Computed values

DFT (r2SCAN) run on CaRh2TlSi (I4mm), at 5 GPa finished: cell volume per atom = 18.5 Å^3/atom
PET-MAD-S 1.6 (machine-learned potential) run on Ti2V2C3N (Cmmm, #65) finished: compression modulus = 230 GPa
DFT (r2SCAN) run on CaAsO2Cl (P21/m, #11) finished: harmonic average of the effective mass of holes over crystal directions = 1.371 m₀
DFT (r2SCAN) run on PtNiSi4 (R-3m, #166) finished: cell volume per atom = 14.6 Å^3/atom
hybrid DFT (HSE06) run on Mn3Pb (P63/mmc, #194) finished: density of states within about 0.2 eV of the Fermi energy = 0.460 states/eV per atom, spin polarization near the Fermi level = -48.25 %, maximum site-projected spin moment = 4.366 μB
optB88-vdW run on Te (P3121), +4.5% shear strain between [0001] and [1-100] (remark: without LO-TO splitting) finished: top zone-centre optical mode = 130 1/cm; vs lab value: unstrained Te (P3221): highest zone-centre phonon = 141 cm⁻¹ (Raman at room temperature)
HSE06+D3(BJ) run on Si2Sb2Te5Se (P1, #1) finished: calculated energy band gap = 1.01 eV
DFT-PBEsol run on KNaTiF6 (P312, #149), under biaxial strain of +3% in the (10-10) plane (remark: without LO-TO splitting) finished: top zone-centre optical mode = 578 1/cm